Computed values

Within DFT (r2SCAN), a (100)-oriented ordered Ga0.2Al0.8Sb surface [Imm2, no. 44] (film thickness 6.5 Å) is found to have a calculated band gap of 0.28 eV. When Ga0.2Al0.8Sb (alloy, F-43m) is measured, the band gap is 1.49 eV (300 K, cast ingot, p-type 8.6e17 to 2.8e18 cm-3, optical).

Within DFT-PBEsol, pseudobrookite-type trititanium pentoxide is found to have an atomic volume of 11.3 Å^3/atom. In experiments on it, the volume is 10.77 Å³/atom (diffraction).

A sheet of ordered TiNCl0.5Br0.5 [Pmm2, no. 25] (3 layers thick) was studied in r2SCAN+rVV10, where its calculated lowest direct bandgap equals 0.154 eV.

Within DFT (LDA), a (100)-oriented LiFeP surface [P4/nmm, no. 129] (film thickness 9.1 Å) (remark: doubtful) is found to have a work function of 4.48 eV.

A sheet of AlP was studied in revPBE+D3(BJ), where its calculated band gap equals 2.40 eV.

Within DFT-PBEsol, a (100)-oriented BCT-zinc oxide surface (film thickness 11.0 Å) is found to have a nearest-neighbor distance averaged over all atoms of 1.905 Å, a separation of the film's two opposite outermost atomic planes of 8.904 Å and a shortest nearest-neighbor distance of 1.848 Å.

a (0001)-oriented α-rhombohedral boron surface (film thickness 12.5 Å) was studied in PET-OMAD-S (machine-learned potential), where its surface energy equals 3.47 J/m^2.

Within AM05, a neutral cesium-site vacancy (v(Cs)) (12-fold site) in Cs3ScV2O8 [P-3m1, no. 164] (28-atom supercell, elemental reference states) (remark: doubtful: it includes the strain energy of another functional's geometry) is found to have a ΔEf of 4.06 eV.

Within DFT-PBE, substitutional lithium on the germanium site (Li(Ge)) (3-fold site) in a sheet of Ge2PBr (12.5% Li doping) is found to have a thickness between the outermost atoms of 8.930 Å, an average nearest-neighbor distance at the 3-coordinate dopant site of 2.490 Å and a relative variation of the area per atom of -5.491 %.

A neutral sulfur-on-selenium antisite defect (S(Se)) in ordered GaSe0.5S0.5 [P-6m2, no. 187] (simulation box of 72 atoms) was studied in PBE+D3(BJ), where its mean outward NN displacement Δr around the defect equals -0.036 Å and its largest displacement of a host atom equals 0.040 Å.

Within DFT-PBEsol, a neutral zinc-site vacancy (V(Zn)) in sphalerite (zinc sulfide) (S-rich environment, 32 atoms per supercell) is found to have a ΔEf of 2.46 eV.

Within SevenNet-0 (machine-learned potential), ordered Ta0.25Nb0.75Co2 [R3m, no. 160] is found to have a single-crystal elastic constant C44 of 48.66 GPa.

Within DFT-PBEsol, the (001) surface of HfTiSi [Cmcm] (4.3 Å film) is found to have a nearest-neighbor distance averaged over all atoms of 2.656 Å, a separation of the film's two opposite outermost atomic planes of 2.368 Å and a shortest nearest-neighbor distance of 2.632 Å.

RhCo2 [P-6m2, no. 187] was studied in MACE-MPA-0 (machine-learned potential), where its formation energy equals 0.05 eV/atom.

Substitutional nitrogen on the oxygen site (N(O)) (next to 3 Cd and 1 Sn) in cadmium metastannate [C2/m, no. 12] (16.7% N doping) was studied in mBJ, where its total spin moment per cell equals 1 μ_B and its highest spin magnetic moment among all atomic sites equals 0.747 μ_B.

Within DFT-PBEsol, ordered In0.5Al1.5O3 [R3, no. 146] is found to have a unit-cell parameter a of 4.974 Å and a lattice parameter c of 13.35 Å.

Within PBE+D4, sulfur [P3121, no. 152] is found to have a harmonic mean of the directional hole effective masses of 0.729 m_e.

The (11-20) surface of TiSiC2 [P3m1] (6.5 Å film) was studied in PW91 (remark: doubtful: it includes the strain energy of another functional's geometry), where its surface energy equals 1.88 J/m^2.

a (11-20)-oriented KO3Br surface [R3m, no. 160] (film thickness 9.1 Å) was studied in DFT-PBE, where its calculated lowest direct bandgap equals 4.366 eV.

Substitutional tin on the silicon site (Sn(Si)) in orthorhombic TiNiSi [Pnma, no. 62] (1 in every 8 substituted) was studied in DFT-PBE (remark: doubtful: it includes the strain energy of another functional's geometry), where its substitution energy equals 2.22 eV.

A sheet of ordered W0.5Mo0.5TeS was studied in optB88-vdW, where its average DOS within approximately ±0.4 eV of the Fermi level equals 0.259 states/eV per atom.

a (11-20)-oriented w-boron nitride surface [P63mc, no. 186] (film thickness 12.8 Å) was studied in non-SCC DFTB+LJ (tight binding), where its calculated band gap equals 4.28 eV. When bulk BN (hexagonal, P63/mmc) is measured, the band gap is 5.96 eV (indirect).

Within DFT (r2SCAN), substitutional mercury on the gallium site (Hg(Ga)) in ordered Al0.5Ga0.5CuO2 [P-3m1, no. 164] (1 in every 4 substituted) is found to have a total spin moment per cell of 1 μ_B and a highest spin magnetic moment among all atomic sites of 0.106 μ_B.

Within PET-OMAD-S (machine-learned potential), a neutral gallium-site vacancy (V(Ga)) (next to 4 P) in Ga4Al2P5N [C2, no. 5] (36-atom supercell, elemental reference states) is found to have a ΔEf of 3.98 eV.